DFT results

- trigonal Ti8V2C3N3 (space group P3m1): PET-OMAD-S (machine-learned potential) modulus of rigidity (Hill average) 65.82 GPa, E_Hill 177.0 GPa, elastic modulus C11 324.8 GPa, elastic modulus C12 162.5 GPa, elastic modulus C13 102.1 GPa, elastic modulus C33 328.0 GPa
- zinc metagermanate ilmenite, (11-20) slab, film 10.0 angstroms in thickness: vdW-DF (remark: doubtful: the cells may differ in a second way, such as a distortion that only some of them made, so their differences needn't come from the stated change) computed lowest direct bandgap 1.990 eV
- trigonal In3GaSe3S (space group P3m1), Cd-for-Ga substitution (Cd_Ga), -1.6% biaxial strain in the (0001) plane (indexed on the ordered cell), 1 in 4: PBEsol+D3(BJ) (remark: doubtful) net μ_spin per cell 0.000 Bohr magnetons, largest local magnetic moment (spin contribution) 0.000 Bohr magnetons
- NbNiAl2 (space group I-4m2): DFT-PBE (remark: doubtful: it includes the strain energy of another functional's geometry) E_f -0.27 eV/atom
- MnP-type platinum monosilicide, (010) slab, film 5.4 angstroms in thickness: DFT-PBEsol density of states N(E) averaged over approximately EF ± 0.2 eV 0.385 states/eV per atom
- hexagonal Ni6CdHg2Pb3 (space group P-6m2): DFT-PBE mass density 11.19 g/cc, ⟨dNN⟩ 2.671 Å, unit-cell parameter a 5.313 Å, c-axis length 9.031 Å, average distance between Cd and its 9 nearest neighbours 2.838 Å, average distance between Hg and its 9 nearest neighbours 2.842 Å
- cubic Li8SO3 (space group Pm-3m): DFT-PBE average ε∞ 3.306, n∞ (orientational average) 1.818, Δn (ne − no) 0.000
- NbO2 (space group P63/mmc), sheet, 3 layers: PBE+D3(BJ) WF 7.08 eV
- cubic cadmium difluoride: DFT-PBE unit-cell parameter a 5.491 Å, mass density 6.033 g/cc, ⟨dNN⟩ 2.378 Å, smallest interatomic separation 2.378 Å; vs measured: a = 5.4 Å (fluorite, 298 K), density = 6.351 g/cm³ (CaF2 type, powder, 303 K, X-ray diffraction)
- orthorhombic In2GaAlSbAs3 (space group Pmm2): PET-OMat-S (machine-learned potential) volume per atom 28.0 Å3/atom
- ZrOS (space group P213), (001) surface, 8.5 Å film: HSE06@PBE computed lowest direct bandgap 3.435 eV
- rhombohedral MnNiTi2O6 (space group R3): optB88-vdW (remark: not the ground state; doubtful: it includes the strain energy of another functional's geometry) excess enthalpy over a mechanical mixture of R3c MnTiO3 and R3c NiTiO3 10.29 meV/atom
- alpha-GeSe (space group Pnma), sheet, 4 layers: rev-vdW-DF2 IP 4.79 eV; vs measured: GeSe (orthorhombic (GeS-type, Pnma)): ionisation energy = 5.47 eV (photoemission)
- trigonal Zr6CN5 (space group P-3m1), neutral C self-interstitial (C_i), 36 atoms per supercell, pure elements as reference: DFT-r2SCAN energy of formation 4.04 eV
- orthorhombic W2MoS8O (space group Cmmm): DFT-PBE (remark: doubtful: the cell and its end members may not have kept one structure) excess enthalpy over a mechanical mixture of Cmmm W2MoO9 and Cmmm W2MoS9 178.9 meV/atom
- body-centered tetragonal carbon, (101) slab, slab thickness 10.8 Å, H-passivated: DFT (LDA) IP 3.18 eV
- orthorhombic HfTiCSi (space group Pmn2_1), (100) slab, film 7.6 angstroms in thickness: DFT-PBE density of states N(E) averaged over approximately EF ± 0.2 eV 0.435 states/eV per atom
- tetragonal YVRu2 (space group P4/mmm), (110) slab, film 8.7 angstroms in thickness: DFT-PBEsol density of states N(E) averaged over approximately EF ± 0.2 eV 0.927 states/eV per atom
- ilmenite-type zinc tin trioxide (space group R-3), (0001) slab, film 18.7 angstroms in thickness: PBE+D3 electron affinity χ 4.90 eV
- palladium, (110) slab, film 6.8 angstroms in thickness: DFT-PBEsol surface formation energy 1.96 J/m²; vs measured: Pd (fcc, Fm-3m): mean surface energy = 2.1 J/m²
- monoclinic Ba2SrCdFe2O6 (space group C2/m): vdW-DF-cx magnetization M 0.55 Bohr magnetons per atom
- Ge9Si (space group I-4m2), Al substituting for Si, 1 in 5: DFT-PBEsol unit-cell parameter a 3.999 Å, c-axis length 28.26 Å, average distance from the impurity site to the 4 nearest atoms 2.463 Å, lattice volume change on a per-atom basis 0.485 %
- hexagonal LaPd2In (space group P6_3/mmc), Sn-for-In substitution (Sn_In), 1/8 substitution: DFT-PBEsol unit-cell parameter a 4.625 Å, c-axis length 9.218 Å, average distance from the impurity site to the 6 nearest atoms 2.761 Å, lattice volume change on a per-atom basis 0.053 %
- trigonal GaAlNP (space group P3m1), (11-20) slab, film 7.0 angstroms in thickness: SCAN IP 5.47 eV